First-principles data

| Compound | Symmetry | Case | Functional | Remark | Result | experiment |
|---|---|---|---|---|---|---|
| Ga2AlNAs2 | Pm | - | r2SCAN | - | volume 18.2 Å³ per atom | - |
| zircon-type YVO₄ | - | - | PBEsol | - | static dielectric constant 11.5 | static permittivity 9.9 (polycrystal, microwave dielectric measurement) |
| CoNi₂Si₆ (cobalt nickel silicide) | Immm | +1% uniaxial strain parallel to [100] | PBEsol | - | density of states within about 0.2 eV of the Fermi level 0.151 states/eV per atom | - |
| ordered Ta₀.₈Nb₀.₂C | R3̄m | +2% equibiaxial strain in (0001) | SevenNet-0 (machine-learned potential) | - | energy relative to the unstrained cell 10.98 meV/atom; mean in-plane stress, positive in tension 7.761 GPa | - |
| intermetallic Fe₂CoPd | P4/mmm | -4.5% equibiaxial strain in (001) | PBEsol | - | density of states within about 0.2 eV of the Fermi level 0.963 states/eV per atom; mean Fermi velocity 3.056 10⁵ m/s; spin polarisation near the Fermi level -62.27 %; largest spin moment on one atom 2.771 μB | - |
| ZrSi₅C₆ | P3m1 | - | SCAN | - | hole mass (harmonic mean over directions) 0.310 m_e | - |
| zinc blende GaAs | F4̄3m | under biaxial strain of +2.4% in the (110) plane, other dimensions fixed | r2SCAN | - | energy relative to the unstrained cell 14.19 meV/atom; mean in-plane stress, positive in tension 3.925 GPa | - |
| Se | C2/m | at 1.5 GPa | PBEsol | doubtful: the k-mesh, or the interpolation on it, may be too coarse | density of states within about 0.2 eV of the Fermi level 0.151 states/eV per atom; mean Fermi velocity 6.225 10⁵ m/s | - |
| HfNb₂CN₂ | P3m1 | +2% equibiaxial strain in (112̄0) | r2SCAN | - | strain normal to the (11-20) plane -1.530 % | - |
| CsAgF₃ (cesium silver fluoride) | I4/mcm | +0.8% equibiaxial strain in (001) | r2SCAN | - | volume 17.7 Å³ per atom | unstrained CsAgF3 (I4/mcm): volume 17.94 Å³/atom (diffraction) |
| ordered In₀.₂₅Ga₀.₇₅N | Amm2 | -0.5% equibiaxial strain in (010) | PBE | - | mean electron effective mass 0.09 electron masses | - |
| Li3VO4 | Pmn21 | -0.75% biaxial strain in the (001) plane | PBEsol | - | energy relative to the unstrained cell 0.646 meV/atom; mean in-plane stress, positive in tension -0.994 GPa | - |
| AgGeF₆ | P1̄ | - | PBEsol | - | volume 13.3 Å³ per atom | - |
| CuAlCl4 | P-42c | +3% shear strain between [001] and [110] | r2SCAN | - | hole mass (harmonic mean over directions) 2.813 m_e | - |
| Na₂GeO₃ | Cmc2₁ | +1.5% equibiaxial strain in (001) | PBEsol | - | volume 14.2 Å³ per atom | unstrained Na2GeO3 (Cmc21): volume 13.83 Å³/atom (diffraction) |
| MoSSe | P6̄m2 | -0.8% equibiaxial strain in (0001) | PBE+D3(BJ) | doubtful | mean electronic relative permittivity 13.78 | - |